| Compound | Space group | System | Functional | Remark | Result | experiment |
|---|---|---|---|---|---|---|
| antiperovskite Mg<sub>3</sub>NAs | Pm-3m | at 10 GPa | vdW-DF | - | theoretical smallest valence-to-conduction band gap at the same k-point 1.847 eV | - |
| chalcostibite CuSbS<sub>2</sub> | - | -2.4% uniaxial strain along [010] | DFT-HSE06 | - | theoretical smallest valence-to-conduction band gap at the same k-point 1.895 eV; E<sub>strain</sub> 3.314 meV/atom; applied uniaxial stress (σ > 0 for tension) -2.119 GPa | unstrained CuSbS2 (Pnma): smallest direct gap = 1.45 eV (powder, diffuse reflectance) |
| HfSr<sub>2</sub>Te<sub>4</sub> | Pbam | - | TASK | - | theoretical smallest valence-to-conduction band gap at the same k-point 1.351 eV | - |
| chalcopyrite CdGeAs<sub>2</sub> | - | - | DFT-HSE06 | - | theoretical smallest valence-to-conduction band gap at the same k-point 0.477 eV | band gap = 0.53 eV |
| RhAgK<sub>2</sub>H<sub>6</sub> | P-3m1 | - | evGW0@r2SCAN | - | theoretical smallest valence-to-conduction band gap at the same k-point 4.394 eV | - |
| Cu<sub>4</sub>Ca<sub>2</sub>Te<sub>3</sub>Se | Cm | at 3 GPa | DFT-PBEsol | - | theoretical smallest valence-to-conduction band gap at the same k-point 0.551 eV | - |
| PbSnSSe | R3m | at 1 GPa | CAM-B3LYP | doubtful: it relaxed to a cell whose proportions differ from the given one's by over 8% | theoretical smallest valence-to-conduction band gap at the same k-point 3.120 eV | - |
| KAsF<sub>4</sub> | C2 | - | r2SCAN+D3(BJ)-ATM | - | theoretical smallest valence-to-conduction band gap at the same k-point 5.423 eV | - |
| C | Fd-3m | -1.5% biaxial strain in the (110) plane | GFN1-xTB (tight binding) | - | theoretical smallest valence-to-conduction band gap at the same k-point 5.883 eV | unstrained C (diamond, Fd-3m): smallest direct gap = 7.3 eV (298 K) |
| Bi<sub>2</sub>Sr<sub>2</sub>O<sub>7</sub> | Imma | +1% biaxial strain in the (010) plane, other dimensions held | M08-SO | - | theoretical smallest valence-to-conduction band gap at the same k-point 4.127 eV | - |
| ordered Si<sub>0.3</sub>Ge<sub>0.7</sub> | R3m | - | DFT-HSE06 | - | theoretical smallest valence-to-conduction band gap at the same k-point 1.086 eV; hole eff. mass (directional harmonic avg.) 0.124 mₑ | - |
| Zn6STe5 | C222 | - | DFT-HSE06 | - | theoretical smallest valence-to-conduction band gap at the same k-point 2.160 eV | - |
| TiSnO<sub>3</sub> | P2<sub>1</sub>/m | +2.4% biaxial strain in the (010) plane, other dimensions held | mBJ | - | theoretical smallest valence-to-conduction band gap at the same k-point 2.561 eV | - |
| BiAgO<sub>2</sub> | C2/m | - | DFT-HSE06 | - | theoretical smallest valence-to-conduction band gap at the same k-point 3.347 eV | - |
| GaAl<sub>4</sub>P<sub>3</sub>Se<sub>3</sub> | Pmm2 | - | GW (G₀W₀@HSE06) | - | theoretical smallest valence-to-conduction band gap at the same k-point 2.276 eV | - |
| Cd<sub>2</sub>CsRbAs<sub>2</sub> | P-3m1 | - | DFT-HSE06 | - | theoretical smallest valence-to-conduction band gap at the same k-point 0.397 eV; hole eff. mass (directional harmonic avg.) 0.071 mₑ; G<sub>H</sub> 17.51 GPa; VRH Young's modulus 43.15 GPa; elastic constant C<sub>11</sub> 75.79 GPa; elastic constant C<sub>12</sub> 27.05 GPa | - |
| CaKP | P-62m | - | DFT-r2SCAN | - | theoretical smallest valence-to-conduction band gap at the same k-point 0.937 eV | - |
| AlAgSiSe<sub>4</sub> | I-4 | -2% uniaxial strain along [001] | DFT-PBEsol | - | theoretical smallest valence-to-conduction band gap at the same k-point 2.100 eV | - |
| BaLi<sub>2</sub>Te<sub>2</sub> | I4/mmm | - | DD-r2SCANH | - | theoretical smallest valence-to-conduction band gap at the same k-point 2.405 eV | - |
| SiH | P-3m1 | - | r2SCAN+rVV10 | - | theoretical smallest valence-to-conduction band gap at the same k-point 2.401 eV | - |
| HgLi<sub>4</sub>N<sub>2</sub> | R-3m | - | DFT-PBEsol | - | theoretical smallest valence-to-conduction band gap at the same k-point 1.359 eV | - |
| Zn5Se3STe | Cm | +1% biaxial strain in the (001) plane | r2SCAN0 | - | theoretical smallest valence-to-conduction band gap at the same k-point 2.980 eV | - |
| trigonal Se | - | +1.6% biaxial strain in the (11-20) plane | LDA (VWN) | - | theoretical smallest valence-to-conduction band gap at the same k-point 0.733 eV | unstrained Se (P3221): smallest direct gap = 1.95 eV (at an unstated temperature) |
| Na<sub>2</sub>ZnMgF<sub>6</sub> | Fm-3m | - | DFT-HSE06 | - | theoretical smallest valence-to-conduction band gap at the same k-point 7.208 eV | - |
| Sr2SnO4 | P21/m | at 4 GPa | DFT-HSE06 | - | theoretical smallest valence-to-conduction band gap at the same k-point 4.263 eV | Sr2SnO4 (Cmce) at ambient pressure: optical gap = 4.6 eV (roughly, at an unstated temperature, by optical absorption) |
| Bi<sub>2</sub>PbS<sub>4</sub> | R-3m | - | DFT-HSE06 | - | theoretical smallest valence-to-conduction band gap at the same k-point 1.343 eV | - |
| In<sub>3</sub>Hg<sub>2</sub>Ag<sub>3</sub>Te<sub>8</sub> | P-4 | - | DFT-HSE06 | - | theoretical smallest valence-to-conduction band gap at the same k-point 0.669 eV | - |
| Ca<sub>2</sub>BaO<sub>3</sub> | Immm | - | DD-r2SCANH | - | theoretical smallest valence-to-conduction band gap at the same k-point 5.397 eV | - |
| Pt<sub>2</sub>ZrSe<sub>5</sub>Te | Cm | - | r2SCAN+D3(BJ) | - | theoretical smallest valence-to-conduction band gap at the same k-point 0.626 eV | - |
| In6AlP7 | I-4m2 | - | revM11 | doubtful: the k-mesh, or the interpolation on it, may be too coarse | theoretical smallest valence-to-conduction band gap at the same k-point 8.387 eV | - |
| LiSc2TaO6 | R3 | +0.75% biaxial strain in the (0001) plane | DD-RSH-CAM+SOC | - | theoretical smallest valence-to-conduction band gap at the same k-point 7.543 eV | - |
| KNa2SbSeS3 | Cm | - | DD-PBE0 | - | theoretical smallest valence-to-conduction band gap at the same k-point 3.751 eV | - |